With PBEsol+D3(BJ), we obtain for SnSrO3 (Imma) a volume of 13 Å³ per atom. In the lab, SnSrO3 (Pnma) shows a volume of 13.07 Å³/atom (diffraction).
With DFT-PBEsol, we obtain for PtV2Ta6 (Immm) a volume of 16 Å³ per atom.
With MACE-MPA-0 (machine-learned potential), we obtain for Ti2WMn3 (P4/mmm) a volume of 13 Å³ per atom.
Calculations on MnPd9Au2 (P4/mmm) with DFT-PBEsol yield a volume of 15 Å³ per atom.
With DFT-r2SCAN, we obtain for α-TeVO4 (P21/c) (+1.5% biaxial strain in the (100) plane) a volume of 13 Å³ per atom. In experiments on unstrained TeVO4 (P21/c), the volume is 13.41 Å³/atom (diffraction).
With PET-OMAD-S (machine-learned potential), we obtain for LuBaP2O8 (P-3m1) (under biaxial strain of -1% in the (0001) plane) a volume of 15 Å³ per atom.
Calculations on SrNa4As2 (R-3m) with DFT-PBEsol yield a volume of 25 Å³ per atom.
With mBEEF, we obtain for Mg2SeS (P-4m2) a volume of 24 Å³ per atom.
With CHGNet 0.3.0+D3(BJ) (machine-learned potential), we obtain for CaH2 (P4/nmm) a volume of 12 Å³ per atom. Experiment gives CaH2 (Pnma) a volume of 12.23 Å³/atom (293 K, diffraction).
Calculations on VRuPd2 (P4/mmm) with AM05 yield a volume of 14 Å³ per atom.
With DFT-PBEsol, we obtain for LaB4C4 (P-6m2) a volume of 13 Å³ per atom.
Calculations on CoAg (R-3m) (+0.8% biaxial strain in the (0001) plane) with DFT-r2SCAN yield a volume of 15 Å³ per atom.
Calculations on CrP2Se6 (R3) with rev-vdW-DF2 yield a volume of 24 Å³ per atom.
Calculations on Ga3Zn4CuY2 (P-4m2) (under biaxial strain of +2% in the (100) plane) with DFT-HSE06 yield a volume of 18 Å³ per atom.
Calculations on Ni2Ca3Sr2 (C2/m) with DFT-r2SCAN yield a volume of 32 Å³ per atom.
With BEEF-vdW, we obtain for Cr4Mo2V3 (P-3m1) (under an applied pressure of 10 GPa) a volume of 13 Å³ per atom.
Calculations on BaSr2Lu2O6 (I4/mmm) with DFT-HSE06 yield a volume of 17 Å³ per atom.
With DFT-HSE06, we obtain for Zr4C2AsSe (P-6m2) a volume of 16 Å³ per atom.
With DFT-r2SCAN, we obtain for Sn2CdS3 (Cmmm) (Cmmm order) a volume of 23 Å³ per atom.
With GFN1-xTB (tight binding), we obtain for Al5In2P3As4 (R3m) (under an applied pressure of 1 GPa) a volume of 23 Å³ per atom.
With rev-vdW-DF2, we obtain for HfNbPtS6 (P3m1) (-1% uniaxial strain along [11-20]) a volume of 20 Å³ per atom.
With DFT-r2SCAN, we obtain for TiTaPt2AlCu3 (Pmm2) (-1% biaxial strain in the (001) plane) a volume of 14 Å³ per atom.
Calculations on SiO2 (P1) with DFT-HSE06 yield a volume of 17 Å³ per atom. As measured, it has a volume of 14.74 Å³/atom (diffraction).
Calculations on N (P2_1) with DFT (LDA) (remark: doubtful) yield a volume of 17 Å³ per atom.